DFT results

K2SnAs2S6 (space group P-3, No. 147) / HSE06 / calculated band gap: 1.93 eV; vs measured: band gap = 1.89 eV (powder, diffuse reflectance)
Sc4Mg3Co (space group P4/mmm, No. 123) / r2SCAN / bulk modulus B: 57 GPa
PbSb2Te4 (space group R-3m, No. 166) / HSE06 with spin-orbit coupling / signed inversion gap at the HSE06 level (positive if normal, negative if inverted): -0.17 eV / HSE06 band gap including spin–orbit coupling: 0.16 eV / HSE06 topologically non-trivial gap: 0.16 eV
MnAsO4 (space group P21/c) / r2SCAN+U / stabilisation energy of spiral magnetic order with respect to the lowest-energy collinear order: 0.0 meV per magnetic atom / spin-spiral rotation angle per unit length: 0 ° per nm / angular deviation δθ from collinearity for the nearest twisted spin pair in the magnetic spiral: 0.00 degrees / relative reduction in the energy cost of a spin twist due to competing magnetic couplings: 10 %
Y2Pd3Sn5 (space group Cmc21) / r2SCAN / formation energy from the elements: -0.69 eV per atom
Bi5Ti2O12 (space group C2/m, No. 12) / Meep, on r2SCAN / wire-grid extinction ratio (ER) at λ = 365 nm: 14.4 dB / WGP transmission T (λ = 365 nm): 74 %
Rb3TaO4 (space group Pnma) / HSE06 / calculated Eg^dir: 5.05 eV / calculated energy gap including spin-orbit interaction: 5.01 eV / mass per unit volume: 4.64 g/cc / energy above the convex hull of competing phases: -102 meV per atom
Hf4BN3 (space group R-3m, No. 166), spin-orbit: if heavy / the Boltzmann equation for a metal (on r2SCAN's electron-phonon coupling, with PBEsol's spin-orbit correction) / phonon-limited electrical resistivity at 300 K: 29.51 μΩ cm / r2SCAN electron-phonon resistivity at 300 K in the lowest-resistivity direction, including any SOC correction: 28.80 μΩ cm / resistivity anisotropy ρ_max/ρ_min (r2SCAN, with any spin-orbit correction): 1.08 / conduction-electron mean free path at 300 K calculated with r2SCAN plus any correction for spin-orbit interaction: 5.5 nm / Drude relaxation time at 300 K (r2SCAN, with any spin-orbit correction): 6.2 fs / r2SCAN resistivity of a square wire of width 8 nm at 300 K, including any spin-orbit correction: 46.2 μΩ cm